beta-Li3PO4, -3% uniaxial strain along [100] by PET-OMat-S (machine-learned potential) => volume 9.8 Å³/atom [observed: unstrained Li3PO4 (Pmn21): volume 9.72 Å³/atom (diffraction)]
tetragonal FeSn4 (P4/mcc), +0.5% biaxial strain in the (001) plane by MACE-MPA-0 (machine-learned potential) => volume 23.5 Å³/atom
monoclinic AgZnPS2O2 (C2) by MACE-MPA-0 (machine-learned potential) => volume 18.4 Å³/atom
tetragonal KNi2S2 (I4/mmm) by DFT-PBEsol => volume 17.2 Å³/atom [observed: volume 18.44 Å³/atom (diffraction)]
orthorhombic LiCuZnHfS4 (P222), +2% uniaxial strain along [010] by PET-MAD-S 1.6 (machine-learned potential) => volume 20.5 Å³/atom
NaFeH3 (P63/mmc), spins parallel by DFT (r2SCAN) => volume 10.2 Å³/atom
rhombohedral RbSbTe2 (R3m) by hybrid DFT (HSE06) => volume 37.4 Å³/atom
tetragonal Co2AuSn (P4/mmm), -2% biaxial strain in the (100) plane by DFT (LDA) => volume 13.4 Å³/atom
trigonal Ga8P4As3Sb (P3m1) by MACE-MPA-0 (machine-learned potential) => volume 23.0 Å³/atom
monoclinic AcLaTl2Te3Se (C2/m), -1% biaxial strain in the (001) plane by DFT-PBEsol => volume 35.7 Å³/atom
triclinic C6H10Cl4N4Pt (P-1), at 1.5 GPa by r²SCAN+rVV10 => volume 11.2 Å³/atom [observed: C6H10Cl4N4Pt (P-1) at ambient pressure: volume 12.77 Å³/atom (293 K, diffraction)]
monoclinic VCoFe6Pt2Ni6 (Cm) by DFT (r2SCAN) (remark: doubtful) => volume 12.0 Å³/atom
monoclinic Nb3TaVN5 (Cm), +2% biaxial strain in the (001) plane by PET-OMAD-S (machine-learned potential) => volume 10.5 Å³/atom
monoclinic C20H12N4S4 (C2/c) by vdW-DF2 => volume 11.5 Å³/atom [observed: volume 11.37 Å³/atom (293 K, diffraction)]
KTl2TaSe4 (I-42m) by GAM => volume 35.5 Å³/atom
hexagonal Pd3Co (P6_3/mmc) by DFT-PBEsol => volume 13.7 Å³/atom